DFT results

Crystal & Space group & Case & Method & Remark & Result & experiment \\
\hline
Cd₃BiI₃ & Pm, no. 6 & - & LDA & - & average volume per atom 38.4 A^3/atom & - \\
SnB₂O₃F₂ & P31m, no. 157 & - & SCAN+rVV10 & - & calculated smallest valence-to-conduction band gap at the same k-point 5.178 eV & - \\
Co₃Al & Fm3̄m, no. 225 & - & PBEsol+SOC & - & average DOS within approximately ±0.2 eV of the Fermi level 1.212 states/eV per atom; highest spin magnetic moment among all atomic sites 1.691 Bohr magnetons; maximum absolute local orbital moment 0.096 Bohr magnetons & - \\
L12 Ni₃Al & - & under biaxial strain of +0.8% in the (001) plane & r2SCAN+rVV10 & - & average DOS within approximately ±0.2 eV of the Fermi level 0.550 states/eV per atom; average Fermi velocity 3.164 10⁵ m/s; DOS spin polarization near EF -62.18 %; highest spin magnetic moment among all atomic sites 0.355 Bohr magnetons; energy relative to the unstrained structure 1.053 meV atom⁻¹; half-trace of the in-plane stress tensor (compression negative) 1.848 GPa & unstrained Ni3Al (cubic Cu3Au type (L1_2), Pm-3m): ordered moment = 0.075 μB (for Ni, magnetisation) \\
Zr₂TiAu & P4/mmm, no. 123 & under biaxial strain of +1.6% in the (100) plane & PBEsol & without LO-TO splitting & highest Γ-point phonon frequency 233 cm^-1 & - \\
BaCaIn₂N₂ & Imma, no. 74 & - & r2SCAN & - & mass per unit volume 5.654 g/cm³; mean distance to the closest neighbouring atom 2.226 Å; lattice parameter along the a axis 5.428 Å; b-axis length 5.684 Å; c-axis lattice parameter 16.56 Å; mean distance between the calcium site and the 5 closest atoms 2.708 Å & - \\
Ga₃NO₃ & R3̄m, no. 166 & - & LDA & - & calculated smallest valence-to-conduction band gap at the same k-point 1.895 eV & - \\
CdCN₂ & R3̄m, no. 166 & - & PET-OMat-S (machine-learned potential) & without LO-TO splitting & highest Γ-point phonon frequency 2027 cm^-1 & - \\
ZnV₂O₆ & Amm2, no. 38 & biaxially strained by +2% in the (001) plane, cell otherwise fixed & r2SCAN & - & lowest zone-centre optic mode frequency (negative when imaginary) 49.00 cm^-1; direction-averaged optical dielectric constant 3.736; direction-averaged n(0) 1.933 & - \\
VRh & Cmmm, no. 65 & uniaxial [001] strain of +1.6% & LDA & - & average DOS within approximately ±0.2 eV of the Fermi level 0.817 states/eV per atom; average Fermi velocity 2.707 10⁵ m/s; energy relative to the unstrained structure 3.286 meV atom⁻¹; uniaxial stress (tension positive) 5.316 GPa & - \\
Co2NbSi2 & I4/mmm & on the lattice of Co2HfSi2 & PBEsol & - & average DOS within approximately ±0.2 eV of the Fermi level 0.663 states/eV per atom & - \\
AsOCl & P4/nmm, no. 129 & - & SCAN+rVV10 & - & harmonic average of the effective mass of holes over crystal directions 0.826 m_0 & - \\
Hf₂Pt₂TlSb & I4̄2d, no. 122 & - & r2SCAN & - & mass per unit volume 13.79 g/cm³; mean distance to the closest neighbouring atom 2.740 Å; lattice parameter along the a axis 6.363 Å; c-axis lattice parameter 12.76 Å; mean distance between the thallium site and the 4 closest atoms 2.808 Å & - \\
Zn₄S₂SeTe & Cm, no. 8 & - & PBEsol & - & mass per unit volume 5.013 g/cm³; mean distance to the closest neighbouring atom 2.384 Å; lattice parameter along the a axis 14.68 Å; b-axis length 3.965 Å; c-axis lattice parameter 6.839 Å; conventional-cell β 117.7 degrees & - \\
CsKCa2As2 & P4mm & on the lattice of CsKCa2P2 & HSE06 & - & calculated band-gap energy 2.06 eV & - \\
Cu₂ZnZrSe₄ & I4̄2m, no. 121 & - & MACE-MPA-0 (machine-learned potential) & - & average volume per atom 23.9 A^3/atom & - \\
Hf₂ZrS₂Te₄ & C2/m, no. 12 & - & rVV10 & - & average DOS within approximately ±0.4 eV of the Fermi level 0.244 states/eV per atom & - \\
Ni₂Ga₂Sn & P3̄m1, no. 164 & - & HSE06 & - & average volume per atom 15.2 A^3/atom & - \\
In₂SbPS₆ & Pmn2₁, no. 31 & - & PBEsol & - & harmonic average of the effective mass of holes over crystal directions 1.055 m_0 & - \\
TaPt₈ & I4/mmm, no. 139 & uniaxial [100] strain of +0.8% & PET-OMat-S (machine-learned potential) & - & lowest zone-centre optic mode frequency (negative when imaginary) 86.15 cm^-1 & - \\
BeHg₂Zn₂S₅ & R3m, no. 160 & - & PET-MAD-S 1.6 (machine-learned potential) & - & lowest zone-centre optic mode frequency (negative when imaginary) 20.22 cm^-1; average κL at 300 K 1.563 W m⁻¹ K⁻¹; basal-plane (⊥ c) lattice thermal conductivity at T = 300 K 2.025 W m⁻¹ K⁻¹; κL along the c axis at 300 K 0.639 W m⁻¹ K⁻¹; orientation-averaged phonon thermal conductivity at 300 K for isotopically pure material 1.591 W m⁻¹ K⁻¹ & - \\
Zr₃In & P6₃/mmc, no. 194 & fixed Ti₃In cell & HSE06 & - & calculated band-gap energy 0.00 eV & - \\
VMoGe₄ & Cmmm, no. 65 & - & HSE06 & - & average DOS within approximately ±0.2 eV of the Fermi level 0.322 states/eV per atom & - \\
TiIrPt₂ & P4/mmm, no. 123 & - & rMS-RPBEl & - & average volume per atom 14.6 A^3/atom & - \\
Li2ReCl6 & R-3 & - & r2SCAN & - & highest spin magnetic moment among all atomic sites 1.903 Bohr magnetons & - \\
Rb₂AcBiS₄ & P2/m, no. 10 & P = 2 GPa & r2SCAN & - & lattice parameter along the a axis 7.350 Å; b-axis length 4.260 Å; c-axis lattice parameter 7.947 Å; mass per unit volume 5.159 g/cm³; mean distance to the closest neighbouring atom 2.983 Å; shortest bond length from Rb to its first coordination sphere 3.258 Å & - \\
Zr₃Ni & P4/mmm, no. 123 & - & HSE06 & - & calculated band-gap energy 0.00 eV & - \\
Sc₂O₃ & Pbcn, no. 60 & fixed In₂O₃ cell & DD-r2SCANH & - & calculated band-gap energy 6.06 eV & unstrained Sc2O3 (cubic, Ia-3): band gap = 6.0 eV \\
NiMgGe & P4/nmm, no. 129 & - & PBEsol & - & ρ0 × λ (∥ c) 11.10 10⁻¹⁶ Ω m² & - \\
ZrZn7 & Fm-3m & - & HSE06 & - & bulk modulus 77 GPa & - \\
L10 CrPt & P4/mmm & - & PBEsol+DMFT & - & largest lasting magnetic moment of any d shell in the paramagnetic regime 3.553 Bohr magnetons; highest instantaneous on-site magnetic moment of the d electrons 3.789 Bohr magnetons & - \\
Ca₂Pd₃As & R3̄m, no. 166 & - & PBEsol & - & bulk modulus 100 GPa & - \\